Calculated properties

Experimentally, SnF4 (I4/mmm) has a volume of 13.01 Å³/atom (diffraction). According to vdW-DF3-opt2, SnF4 [I4/mmm] has an average volume per atom of 13.3 Å³ per atom.

In the lab, K2CuGa3Se6 (C2/c) shows a volume of 26.18 Å³/atom (293 K, diffraction). According to revPBE, K2CuGa3Se6 [C2/c] has an average volume per atom of 28.6 Å³ per atom.

According to revPBE+D3, rhombohedral B4C has an average volume per atom of 7.2 Å³ per atom.

When Cs2CdGe3Se8 (P212121) is measured, the volume is 31.10 Å³/atom (293 K, diffraction). According to LAK, Cs2CdGe3Se8 [No. 19] has an average volume per atom of 33.7 Å³ per atom.

Experimentally, Sr2CaWO6 (P21/c) has a volume of 13.84 Å³/atom (293 K, diffraction). At the HSE06 hybrid DFT level, monoclinic Sr2CaWO6 shows an average volume per atom of 13.8 Å³ per atom.

As measured, CsCdAuS2 (Cmme) has a volume of 27.93 Å³/atom (diffraction). At the revPBE level, CsCdAuS2 [No. 67] shows an average volume per atom of 32.4 Å³ per atom.

In experiments on PdS (P42/m), the volume is 17.08 Å³/atom (diffraction). At the PET-OMATPES (a learned potential that was trained on r2SCAN), at its own relaxed structure and not DFT's level, vysotskite (PdS) [P42/m] shows an average volume per atom of 17.4 Å³ per atom.

At the r2SCANh level, Ni2TaAl [No. 225] shows an average volume per atom of 13.0 Å³ per atom.